Simulation summary

HfPdAs (P-62m, No. 189); r2SCAN meta-GGA; volume per atom 16.9 Å³/atom
BaTe2O6 (Cmcm, No. 63); r2SCAN+U; volume per atom 14.7 Å³/atom
Ti3Sb (I4/mcm, No. 140); r2SCAN meta-GGA; volume per atom 18.2 Å³/atom [lab value: Ti3Sb (Pm-3n): volume 17.76 Å³/atom (diffraction)]
W2N3 (P63/mmc); r2SCAN meta-GGA; volume per atom 11.5 Å³/atom
Ti3SiC2 (P63/mmc), no spin; r2SCAN meta-GGA; volume per atom 12.0 Å³/atom [lab value: Ti3SiC2 (P63/mmc): volume 11.89 Å³/atom (diffraction)]
BaDy2NiO5 (Immm, No. 71); r2SCAN+U; volume per atom 13.7 Å³/atom [lab value: volume 13.75 Å³/atom (diffraction)]
DyThNi4 (Pmmm); r2SCAN meta-GGA; volume per atom 17.5 Å³/atom
MnCo7 (Fm-3m); r2SCAN meta-GGA; volume per atom 11.2 Å³/atom
PrCuAl3 (I4mm, No. 107); r2SCAN meta-GGA; volume per atom 19.1 Å³/atom
Co3Ni (Pm-3m, No. 221); r2SCAN meta-GGA; volume per atom 10.7 Å³/atom
SrZr(BO3)2 (R-3, No. 148); r2SCAN meta-GGA; volume per atom 12.2 Å³/atom
MgGa2SnN4 (Pc, No. 7); r2SCAN meta-GGA; volume per atom 12.6 Å³/atom
FeBe3 (I4/mmm, No. 139), no spin; r2SCAN meta-GGA; volume per atom 8.2 Å³/atom
cubic Mg2Ge; r2SCAN meta-GGA; volume per atom 21.4 Å³/atom
NaSbP2S6 (P21, No. 4); r2SCAN meta-GGA; volume per atom 23.7 Å³/atom
TiSnO4 (P-421m, No. 113); r2SCAN meta-GGA; volume per atom 11.3 Å³/atom
Sr2WO5 (C2/m, No. 12); HSE06 hybrid DFT; volume per atom 13.6 Å³/atom
K3Ag3Sb2 (R-3m, No. 166); r2SCAN+rVV10; volume per atom 30.1 Å³/atom
Ba2NF (R-3m); r2SCANh; volume per atom 22.9 Å³/atom
CsHgTe (Immm); r2SCAN+rVV10; volume per atom 39.9 Å³/atom
LiSCN (Pnma, No. 62); r2SCAN meta-GGA; volume per atom 15.1 Å³/atom
Magnéli phase V5O9 (P-1); PBE0; volume per atom 10.1 Å³/atom [lab value: volume 9.99 Å³/atom (diffraction)]
Ca2LaTaO6 (Pc); r2SCAN meta-GGA; volume per atom 13.6 Å³/atom
Ga2SiO5 (Pnnm, No. 58); r2SCAN meta-GGA; volume per atom 11.6 Å³/atom
PdSeI (P42/mmc, No. 131); optB86b-vdW; volume per atom 26.6 Å³/atom
Ag2MgSiTe4 (I-42m); r2SCAN+rVV10; volume per atom 30.8 Å³/atom
chalcopyrite BeSiAs2 (I-42d, No. 122); r2SCAN meta-GGA; volume per atom 18.9 Å³/atom
wurtzite ZnS (P63mc, No. 186); r2SCAN meta-GGA; volume per atom 19.6 Å³/atom [lab value: volume 19.81 Å³/atom (diffraction)]
half-Heusler LiMgAs; r2SCAN meta-GGA; volume per atom 19.5 Å³/atom
Eu3SnO (Pm-3m, No. 221); r2SCAN meta-GGA; volume per atom 25.1 Å³/atom
Fe6CoAl (P4/mmm, No. 123); r2SCAN meta-GGA; volume per atom 11.8 Å³/atom
Al2AsP (P-4m2, No. 115); r2SCAN+rVV10; volume per atom 21.5 Å³/atom